How well do first-principles methods describe CHLiO2 (C2/c)?

Volume: calculated: r2SCAN+rVV10 11.6 Å³/atom | experiment: 12.03 Å³/atom (121 K, diffraction); 12.04 Å³/atom (300 K, diffraction)